Experimentally, Sr2FeMoO6 (B-site ordered tetragonal double perovskite, I4/m) has a saturation moment per atom of 0.38 μB (ceramic, 5 K, SQUID magnetometry). At the BEEF-vdW level, tetragonal strontium iron molybdate (P4/mmm) (P4/mmm-type order, 33% pairs of dissimilar atoms) shows a net magnetic moment of 0.36 μB/atom.
According to PBEsol, orthorhombic ordered Mg0.2Hg0.2Zn0.6Se (Imm2) has a hole mass (harmonic mean over directions) of 0.246 m_e.